{"formula": "Cd2SeS", "sg": "Pmc21", "expt.": "Cd2SeS (alloy, P63mc): refractive index = 2.35 (film, transmission)", "xc": "rSCAN", "strong-absorption onset (α = 10 μm⁻¹) [eV]": 3.029, "optical reflectance for 589 nm light [%]": 20.12, "RI at 589 nm": 2.598, "k (589 nm)": 0.253, "RI at 193 nm": 2.415, "k (193 nm)": 1.423}
{"formula": "cubic perovskite lanthanum indate", "xc": "RS-DDH", "remark": "doubtful: the result may have an error that comes from the set-up or the analysis", "strong-absorption onset (α = 10 μm⁻¹) [eV]": 5.961, "optical reflectance for 589 nm light [%]": 11.19, "RI at 589 nm": 2.006, "k (589 nm)": 0.000, "RI at 193 nm": 2.595, "k (193 nm)": 0.454}
{"formula": "Cd₂SSe₂TeZn₂", "sg": "Amm2, #38", "xc": "r2SCAN", "strong-absorption onset (α = 10 μm⁻¹) [eV]": 2.888, "optical reflectance for 589 nm light [%]": 22.29, "RI at 589 nm": 2.780, "k (589 nm)": 0.149, "RI at 193 nm": 1.935, "k (193 nm)": 1.877}
{"formula": "TaReTe4", "sg": "Pmma", "xc": "r²SCAN+rVV10", "strong-absorption onset (α = 10 μm⁻¹) [eV]": 1.104, "optical reflectance for 589 nm light [%]": 40.88, "RI at 589 nm": 4.167, "k (589 nm)": 1.222, "RI at 193 nm": 1.537, "k (193 nm)": 2.146}
{"formula": "N (nitrogen)", "sg": "Immm, #71", "case": "at 1.5 GPa", "expt.": "N2 (solid) at ambient pressure: refractive index = 1.22 (at 488 nm, 60 K)", "xc": "LAK", "strong-absorption onset (α = 10 μm⁻¹) [eV]": 8.517, "optical reflectance for 589 nm light [%]": 3.556, "RI at 589 nm": 1.465, "k (589 nm)": 0.000, "RI at 193 nm": 1.621, "k (193 nm)": 0.000}
{"formula": "Cl₂ILi", "sg": "P6₃/mmc, #194", "case": "at 2 GPa", "xc": "r2SCAN", "strong-absorption onset (α = 10 μm⁻¹) [eV]": 3.564, "optical reflectance for 589 nm light [%]": 15.11, "RI at 589 nm": 2.271, "k (589 nm)": 0.042, "RI at 193 nm": 1.544, "k (193 nm)": 0.616}
{"formula": "AsCaNa", "sg": "F4̄3m, #216", "xc": "HSE06", "strong-absorption onset (α = 10 μm⁻¹) [eV]": 2.744, "optical reflectance for 589 nm light [%]": 21.41, "RI at 589 nm": 2.723, "k (589 nm)": 0.000, "RI at 193 nm": 1.565, "k (193 nm)": 1.722}
{"formula": "N₂OSSb₂Th₄", "sg": "C222, #21", "xc": "PBEsol", "strong-absorption onset (α = 10 μm⁻¹) [eV]": 0.868, "optical reflectance for 589 nm light [%]": 41.56, "RI at 589 nm": 4.139, "k (589 nm)": 1.385, "RI at 193 nm": 1.535, "k (193 nm)": 1.820}
{"formula": "F₆Pb₂Zn", "sg": "I4/mmm, #139", "case": "at the lattice parameters of Ba₂ZnF₆", "xc": "DD-r²SCANH", "strong-absorption onset (α = 10 μm⁻¹) [eV]": 8.209, "optical reflectance for 589 nm light [%]": 5.837, "RI at 589 nm": 1.637, "k (589 nm)": 0.000, "RI at 193 nm": 1.846, "k (193 nm)": 0.000}
{"formula": "Ga₅H₉", "sg": "I4mm, #107", "case": "at 1 GPa", "xc": "r²SCAN+D3(BJ)", "strong-absorption onset (α = 10 μm⁻¹) [eV]": 3.031, "optical reflectance for 589 nm light [%]": 17.72, "RI at 589 nm": 2.454, "k (589 nm)": 0.000, "RI at 193 nm": 1.496, "k (193 nm)": 1.501}
{"formula": "CrO₆Sr₂Ta", "sg": "I4/m, #87", "xc": "r²SCANh", "remark": "not the ground state", "strong-absorption onset (α = 10 μm⁻¹) [eV]": 5.242, "optical reflectance for 589 nm light [%]": 13.04, "RI at 589 nm": 2.131, "k (589 nm)": 0.000, "RI at 193 nm": 2.684, "k (193 nm)": 0.570}
{"formula": "SbOBr", "sg": "P4/nmm", "xc": "rev-vdW-DF2", "strong-absorption onset (α = 10 μm⁻¹) [eV]": 2.848, "optical reflectance for 589 nm light [%]": 27.90, "RI at 589 nm": 3.239, "k (589 nm)": 0.008, "RI at 193 nm": 1.223, "k (193 nm)": 1.879}